DFT results

Formula; Space group; Case; lab value; Method; Remark; Result
AgAs4Ba4Li3; Imm2; -; -; DFT-LDA; -; calculated band gap 0.57 eV
Mo3Nb3Pt2; R32; -; -; LAK; doubtful: it includes the strain energy of another functional's geometry; energy of formation -0.30 eV/atom
Be2S4SeZn3; I-4m2; shear strain of +1.2% between the [100] and [001] directions; -; r2SCAN meta-GGA; -; static permittivity 8.2
Hf2InMo; P4/mmm; P = 4 GPa; -; r²SCAN-L; -; "density of states within about 0.2 eV of the Fermi level 0.534 states/eV per atom; mean Fermi velocity 4.301 10⁵ m/s"
Ca2Cl3F; Pmn21; -; -; r2SCAN meta-GGA; -; static permittivity 9.3
WZ InP; -; uniaxially strained by +1.5% along [1-100]; InP (P63mc): band gap = 1.42 eV (nanostructure, 300 K, photoluminescence); HSE06 hybrid DFT; -; calculated band gap 1.39 eV
Bi4O7; P-1; -; -; r²SCAN+D3(BJ)-ATM; -; static permittivity 34.4
BaCuO2; Cmmm; -; -; GGA-PBEsol; -; volume 14.7 Å³/atom
AsIr2LaSi; I4mm; -; -; r2SCAN meta-GGA; -; "resistivity from phonons at 300 K (in the basal plane) 52.23 μΩ cm; resistivity from phonons at 300 K (along c) 21.25 μΩ cm; electron-phonon coupling constant λ 0.431; electrons' mean free path at 300 K 6.327 nm"
1T-NbSe2; -; -; NbSe2 (P-6m2): volume = 22.24 Å³/atom (diffraction); BEEF-vdW; -; volume 23.3 Å³/atom
CdHg2MgSe4; I-42m; uniaxially strained by -0.8% along [100]; -; PBE0; -; volume 28.4 Å³/atom
InRu3Ti2; P4/mmm; -; -; r2SCAN meta-GGA; -; "resistivity from phonons at 300 K (in the basal plane) 11.01 μΩ cm; resistivity from phonons at 300 K (along c) 14.89 μΩ cm; electron-phonon coupling constant λ 0.215; electrons' mean free path at 300 K 13.52 nm"
AgNbO3; P4mm; -; AgNbO3 (perovskite type): density = 6.782 g/cm³ (X-ray cell volume); HSE06 hybrid DFT; -; "density 6.621 g/cm³; mean distance to the nearest neighbour 2.056 Å; lattice constant a 3.922 Å; lattice constant c 4.057 Å; mean distance from the Ag site to its 8 nearest neighbours 2.728 Å"
MoNiRu2; P-6m2; P = 6 GPa; -; HSEsol; -; volume 12.7 Å³/atom
ScTaO4; I-4m2; -; -; GGA-PBEsol; -; calculated band gap 2.67 eV
Ru3SiSn2; Cmmm; -; -; SevenNet-l3i5 (machine-learned potential); doubtful: it relaxed to a cell whose proportions differ from the given one's by over 8%; volume 16.5 Å³/atom
Mg2HgZnTe4; P3m1; -; -; HSE06 hybrid DFT; -; calculated band gap 1.48 eV
BrCl2Cs2Cu2I; Amm2; uniaxially strained by +4.5% along [001]; -; GGA-PBEsol; -; "energy relative to the unstrained cell 2.825 meV/atom; uniaxial stress, positive in tension 0.656 GPa"
Ag2GeHgTe4; I-4; -; -; r2SCAN meta-GGA; -; volume 32.3 Å³/atom
BTi; Cmcm; -; -; HSE06 hybrid DFT; -; "density of states within about 0.2 eV of the Fermi level 0.335 states/eV per atom; mean Fermi velocity 5.847 10⁵ m/s"
Mg3Se4Zn; R-3m; -; -; GGA-PBEsol; -; mean electron mass 0.26 m_e
CsLaTe2; R3m; +2.4% uniaxial strain along [11-20], other dimensions held; -; DSH; -; calculated smallest direct gap 3.413 eV
HgTe; F-43m; -1.5% [110] uniaxial strain, lateral dimensions fixed; -; B3PW91; doubtful: the reference from which the result counts may be unsound; energy relative to the unstrained cell 0.568 meV/atom
Ag2HgI4; P-42m; -; volume = 36.41 Å³/atom (diffraction); GGA-PBEsol; -; volume 36.2 Å³/atom
HfSe; P63/mmc; -; -; AM05+SOC; -; density of states within about 0.2 eV of the Fermi level 0.265 states/eV per atom
AgCaAsO4; I-4; -; -; HSE06 hybrid DFT; -; calculated band gap 3.22 eV
AsCd2Ge2P3; C2; uniaxially strained by -2% along [100]; -; GGA-PBEsol; without LO-TO splitting; top optical phonon 378 cm-1
AlAsO4; F-43m; -; -; PET-OMAD-S (machine-learned potential); -; lowest optical phonon at the zone centre (negative if imaginary) -120.2 cm⁻¹
YHf2Al6; P6/mmm; -; -; HSE06 hybrid DFT; -; lowest optical phonon at the zone centre (negative if imaginary) 91.60 cm⁻¹
Ag2Al3; P-3m1; -; -; HSE06 hybrid DFT; without LO-TO splitting; top optical phonon 290 cm-1
MgAgAs-type GePtTi; -; -; -; B1WC; -; calculated smallest direct gap 2.706 eV
CN3TaZr3; Pmm2; -; -; vdW-DF; doubtful: the k-mesh, or the interpolation on it, may be too coarse; density of states within about 0.2 eV of the Fermi level 0.347 states/eV per atom